Q: What does TASK give for K2Na2SeTe (P4mm, #99) (remark: doubtful)?
A: The harmonic mean of the directional hole effective masses is 1.231 m_e.

Q: What does DFT-PBEsol give for ErO4W (Cmmm, #65) (remark: doubtful)?
A: The unit-cell edge length a is 6.834 Å, the lattice parameter b is 6.994 Å and the c lattice constant is 3.226 Å.

Task: estimate the BEEF-vdW result for GaS (R-3m).
Answer: computed band gap E_g 1.57 eV
Experiment gives GaS (3-layer polytype, R-3m) a band gap of 2.55 eV (film, room-temperature photoluminescence).

Task: estimate the rev-vdW-DF2 result for MnTe4Ti (P-3m1, #164).
Answer: D(E) averaged from about 0.2 eV below to about 0.2 eV above E_F 0.653 states/eV per atom, electron spin polarization in an energy window around E_F -13.15 % and max. atomic spin moment m_s 2.944 μ_B

Task: estimate the DFT-r2SCAN result for NaOSbSr2 (P4/mmm, #123).
Answer: computed band gap E_g 0.77 eV

Task: estimate the HISS result for GaMgNi (I4mm, #107).
Answer: D(E) averaged from about 0.2 eV below to about 0.2 eV above E_F 0.252 states/eV per atom, mean magnitude of the group velocity on the Fermi surface 9.162 10⁵ m/s, Voigt–Reuss–Hill shear modulus 55.73 GPa, polycrystalline Young's modulus (Hill) 137.2 GPa, elastic constant C11 146.3 GPa and elastic constant C12 73.92 GPa

Q: What does PET-OMat-S (machine-learned potential) give for anti-CdI2-type Ti2O (P-3m1) (+3% shear strain between [11-20] and [1-100])?
A: The minimum optical phonon frequency ω_min at the Γ point (imaginary modes negative) is 144.6 cm^-1.

Q: What does DFT-PBEsol give for Fe5Co (Cmmm)?
A: The total magnetic moment per atom is 2.27 μ_B/atom.

Q: What does r²SCAN+SOC give for GaPPt5 (P4/mmm, #123) (-1.5% [110] uniaxial strain)?
A: The D(E) averaged from about 0.2 eV below to about 0.2 eV above E_F is 0.167 states/eV per atom, the strain-induced change in total energy is 3.481 meV per atom and the tension-positive uniaxial stress is -5.092 GPa.

Q: What does r²SCAN+D3(BJ)-ATM+SOC give for HfTaGa (Ima2)?
A: The volume per atom is 17.8 Å³/atom.

Q: What does DFT-r2SCAN give for Zr2NbRuN4 (Pmm2)?
A: The ΔE_f is -1.11 eV per atom.

Task: estimate the rVV10 result for ClMgO (C2/m, #12).
Answer: ΔE_f -1.90 eV per atom

Task: estimate the DFT-PBEsol result for delta′-Ti2N (I41/amd) (+2% biaxial strain in the (001) plane, other dimensions held).
Answer: computed band gap E_g 0.00 eV

Q: What does DFT (LDA) give for paramontroseite O2V ([001], [100] shear strain component = +1.8%)?
A: The computed band gap E_g is 0.00 eV.
As measured, unstrained O2V (monoclinic M1, P21/c) has a band gap of 0.7 eV (approximate, insulating phase below 68 C).

Q: What does MS-PBEl give for FeGePtRh (F-43m, #216)?
A: The ΔE_f is -0.27 eV per atom.

Task: estimate the DFT-PBEsol result for InGa3As3N (Pm) (+1.2% uniaxial strain along [001]).
Answer: strain-induced change in total energy 1.060 meV per atom and tension-positive uniaxial stress 1.381 GPa

Q: What does DFT-r2SCAN give for MoW3 (Pmm2, #25)?
A: The computed band gap E_g is 0.00 eV.

Task: estimate the MACE-MPA-0 (machine-learned potential) result for Co5Ta (Cmmm, #65).
Answer: bulk modulus B_0 207 GPa

Q: What does PET-OMat-S+D3(BJ) (machine-learned potential) give for MgO3V (Cmcm, #63) (ε = -3% along [001], all other strain components zero) (remark: without LO-TO splitting)?
A: The highest Γ-point phonon frequency is 986 cm^-1.

Task: estimate the PET-OMAD-S+D3(BJ) (machine-learned potential) result for BaMgZrSe4 (P4/nbm) (remark: without LO-TO splitting).
Answer: highest Γ-point phonon frequency 351 cm^-1

Q: What does DFT-PBEsol give for AgInSeTe (I2_12_12_1, #24) (remark: without LO-TO splitting)?
A: The highest Γ-point phonon frequency is 190 cm^-1.

Task: estimate the DFT-HSE06 result for AgS2Sc (P-42_1m, #113).
Answer: computed band gap E_g 1.69 eV

Task: estimate the DFT-PBEsol result for AlCu (P2/m, #10) (remark: doubtful: the cells may differ in a second way, such as a distortion that only some of them made, so their differences needn't come from the stated change).
Answer: max. Γ phonon freq. (computed cell) 348.1 cm^-1

Q: What does DFT-r2SCAN give for ZrPS (P4/nmm)?
A: The phonon-induced electrical resistivity parallel to the basal plane at 300 K is 27.58 μΩ·cm, the 300 K lattice-scattering resistivity along c is 215.8 μΩ·cm, the λ_ep is 0.671 and the 300 K electron mean free path is 4.036 nm.

Task: estimate the DFT-PBEsol result for wurtzite-derived N3PZn2 (ε_biax = -2% in the (010) plane).
Answer: strain-induced change in total energy 9.514 meV per atom and direction-averaged in-plane stress σ_ip (positive for tension) -7.414 GPa

Task: estimate the vdW-DF2 result for Ga2MoTi3 (P2/m, #10).
Answer: computed band gap E_g 0.00 eV

Q: What does DFT-HSE06 give for YFe2P2 (I4/mmm)?
A: The minimum optical phonon frequency ω_min at the Γ point (imaginary modes negative) is 175.6 cm^-1.

Q: What does DFT-r2SCAN give for N2TiY (R-3m, #166)?
A: The ρ is 5.834 g cm⁻³, the mean nearest-neighbour distance is 2.227 Å, the unit-cell edge length a is 3.196 Å, the c lattice constant is 15.90 Å and the ⟨d_NN⟩ (Ti site, 6-fold coordination) is 2.177 Å.

Task: estimate the DFT-HSE06 result for Ge3Si2 (R3m, #160).
Answer: ΔE_f 0.02 eV per atom

Task: estimate the PET-OMat-S (machine-learned potential) result for CoGe2Ir (Pmn2_1, #31).
Answer: volume per atom 14.8 Å³/atom

Task: estimate the DFT-PBEsol result for Cd5MgS4Se2 (P-3m1, #164) (remark: without LO-TO splitting).
Answer: highest Γ-point phonon frequency 313 cm^-1

Task: estimate the DD-r²SCANH result for KMgSb (P6_3/mmc, #194).
Answer: computed minimum direct band gap 1.988 eV